Formula & Symmetry & Case & Method & Remark & Result & experimental value \\
\hline
tetragonal InAgS$_{2}$ & - & - & r2SCANh & - & theoretical bandgap energy 1.47 eV & band gap = 1.9 eV (chalcopyrite) \\
L12 TaRh3 & Pm-3m & - & HSE06+D3 & - & cell parameter a 3.803 Å & a = 3.86 Å (L1_2) \\
GaHfNi$_{2}$ & Fm$\bar{3}$m & - & PBEsol & - & average volume per atom 13.5 Å³/atom & volume = 13.81 Å³/atom (diffraction) \\
2H-MoSe$_{2}$ & - & - & r2SCAN+rVV10 & - & ΔH$_{f}$ -0.76 eV atom⁻¹ & formation enthalpy = -234.4 kJ/mol (298 K, fluorine combustion calorimetry) \\
BaB$_{6}$ & Pm$\bar{3}$m & - & SCAN & - & elastic tensor component C$_{33}$ 406 GPa; elastic tensor component C$_{44}$ 116 GPa; elastic tensor component C$_{66}$ 116 GPa & - \\
chalcopyrite SnZnAs$_{2}$ & - & - & HSE06, corrected for spin-orbit coupling & - & theoretical minimum direct band gap 0.56 eV & band gap = 0.7 eV \\
beryllonite (NaBePO4) & P21/c & - & RPBE & - & static ε$_{r}$ 7.6 & - \\
alpha-La$_{2}$S$_{3}$ & - & - & r2SCAN0 & - & average volume per atom 25.2 Å³/atom & volume = 25.78 Å³/atom (diffraction) \\
Cu$_{3}$N & Pm$\bar{3}$m & - & HSE06 & the highest polar mode's & zone-center transverse-optic mode frequency ω$_{TO}$ 660 cm⁻¹ & - \\
α-CdSO4 & - & - & r2SCAN+D3 & - & average volume per atom 12.1 Å³/atom & volume = 12.12 Å³/atom (diffraction) \\
rock-salt GdN & - & single point on the r2SCAN geometry & HSE06 & - & theoretical bandgap energy 0.00 eV & GdN (Fm-3m): band gap = 0.95 eV (film, 95 nm, optical absorption) \\
rutile NiF$_{2}$ & - & - & revPBE & - & average volume per atom 11.9 Å³/atom & volume = 11.11 Å³/atom (diffraction) \\
Cr$_{2}$GeC MAX phase & - & - & AM05 & - & μ$_{spin}$(Cr) 0.00 Bohr magnetons & - \\
tetragonal VEuO$_{4}$ & I4$_{1}$/amd & - & HSEsol & - & theoretical minimum direct band gap 3.56 eV & - \\
olivine-type NiLiPO$_{4}$ & - & - & B3LYP & - & theoretical bandgap energy 5.22 eV & optical gap = 5.1 eV (powder, main absorption edge in diffuse reflectance) \\
pyrophanite (TiMnO$_{3}$) & R$\bar{3}$ & - & vdW-DF2 & without LO-TO splitting & maximum zone-center phonon frequency (no LO-TO splitting) 608 cm⁻¹ & highest zone-centre phonon = 684 cm⁻¹ (ilmenite, ceramic, 300 K, Raman spectroscopy) \\